Q: What does r2SCAN+D3(BJ) give for triclinic C22H32Te4 in P-1, No. 2?
A: The average volume per atom is 10 Å^3/atom.

Task: estimate the DFT (r2SCAN) result for BaAlSiF in P4/nmm.
Answer: average volume per atom 22 Å^3/atom

Q: What does DFT (PBEsol) give for tetragonal ZnMg4S2Se3 in I-4m2, No. 119?
A: The average volume per atom is 24 Å^3/atom.

Task: estimate the PET-OMat-S (machine-learned potential) result for orthorhombic Cr3Rh13 in Amm2, No. 38.
Answer: average volume per atom 14 Å^3/atom

Task: estimate the BEEF-vdW result for hexagonal PdIr3Ge2 in P-6m2, No. 187.
Answer: average volume per atom 15 Å^3/atom

Q: What does SevenNet-l3i5 (machine-learned potential) give for tetragonal Fe3Co3Ni in I4mm, No. 107 (+1.2% (110) biaxial strain) (remark: doubtful: it relaxed to a cell whose proportions differ from the given one's by over 8%)?
A: The average volume per atom is 12 Å^3/atom.

Q: What does DFT (PBEsol) give for tetragonal Ti4FeCo3 in P4/mmm, No. 123?
A: The average volume per atom is 13 Å^3/atom.

Task: estimate the CAM-B3LYP result for Ag2HgSiSe4 in I-42m.
Answer: average volume per atom 26 Å^3/atom

Q: What does r2SCAN+D3(BJ) give for monoclinic C2HgN2Se2 in C2/m, No. 12 (under 2 GPa)?
A: The average volume per atom is 19 Å^3/atom.

Q: What does DFT (PBEsol) give for monoclinic Cu4AuIn in C2/m, No. 12?
A: The average volume per atom is 14 Å^3/atom.

Q: What does N12 give for RhSb2 in P21/c (-1.2% uniaxial strain along [100])?
A: The average volume per atom is 21 Å^3/atom.
In experiments on unstrained RhSb2 (P21/c), the volume is 21.58 Å³/atom (diffraction).

Q: What does MACE-MPA-0 (machine-learned potential) give for rhombohedral Ga3Sn2 in R-3m, No. 166?
A: The average volume per atom is 23 Å^3/atom.

Task: estimate the DFT (r2SCAN) result for cubic CrNi2Al in Pm-3m, No. 221 (remark: not the ground state).
Answer: average volume per atom 12 Å^3/atom

Q: What does MACE-MPA-0 (machine-learned potential) give for Ni5InCu4Bi2 in Cm?
A: The average volume per atom is 14 Å^3/atom.

Task: estimate the DFT (PBEsol) result for Ni4N3 in I4/mmm.
Answer: average volume per atom 8 Å^3/atom

Task: estimate the DFT (PBEsol) result for EuPt in Cmcm.
Answer: average volume per atom 23 Å^3/atom

Task: estimate the DFT (r2SCAN) result for triclinic Os2Sb2TeS in P-1, No. 2 (-2.4% axial strain in the [010] direction).
Answer: average volume per atom 20 Å^3/atom

Q: What does EAM (force field) give for CoPt2Al5 in I4/mmm?
A: The average volume per atom is 15 Å^3/atom.

Q: What does DFT (r2SCAN) give for MnPb2 in I4/mcm (remark: not the ground state; doubtful)?
A: The average volume per atom is 25 Å^3/atom.

Q: What does DFT (r2SCAN) give for rhombohedral Hf2Nb2WC5 in R3m, No. 160 (under 6 GPa)?
A: The average volume per atom is 11 Å^3/atom.

Task: estimate the r2SCAN+D3(BJ) result for triclinic C17H22B10 in P-1, No. 2 (under 6 GPa).
Answer: average volume per atom 7 Å^3/atom
As measured, C17H22B10 (P-1) at ambient pressure has a volume of 9.63 Å³/atom (293 K, diffraction).

Q: What does EAM (force field) give for orthorhombic MoW2Al6 in C222, No. 21 (under 6 GPa)?
A: The average volume per atom is 16 Å^3/atom.

Q: What does DFT (PBEsol) give for BaCaZnP2 in Cmc21?
A: The average volume per atom is 24 Å^3/atom.

Q: What does DFT (r2SCAN) give for Mo2Pd2GeSi in Pmc21?
A: The average volume per atom is 15 Å^3/atom.